Calculated properties

When CuLi₂Sb (F-43m, no. 216) (uniaxially strained by -1% along [111]) is calculated with PBEsol, the hole mass (harmonic mean over directions) is 0.147 m_e, the energy relative to the unstrained cell is 0.790 meV/atom and the uniaxial stress, positive in tension is -1.488 GPa.
We ran LDA on MgO (Fm-3m) and found that its hole mass (harmonic mean over directions) is 0.857 m_e, its shear modulus (Hill average) is 136.2 GPa, its Young's modulus (Hill average) is 323.3 GPa, its elastic constant C11 is 325.9 GPa and its elastic constant C12 is 95.66 GPa. Measurements on MgO (Fm-3m) find a shear modulus of 130.3 GPa (rock salt, single crystal, 300 K, Brillouin light scattering with XRD), a Young's modulus of 332 GPa (298 K, Irtran 5), a C11 of 297.8 GPa (293 K) and a C12 of 95 GPa (periclase, single crystal).